First-principles data

[LDA] rhombohedral B4C (space group R-3m): static permittivity = 9.1 [expt.: static permittivity 10 (rhombohedral)]
[LDA] Al2Mo3O12 (space group P21/c): static permittivity = 6.7
[r²SCANh] rock-salt RbCl (space group Fm-3m): static permittivity = 4.8 [expt.: static permittivity 5 (at 2 MHz)]
[LDA] perovskite BaZrS3: static permittivity = 64.1 [expt.: static permittivity 80 (distorted perovskite (GdFeO3 type), single crystal, impedance spectroscopy)]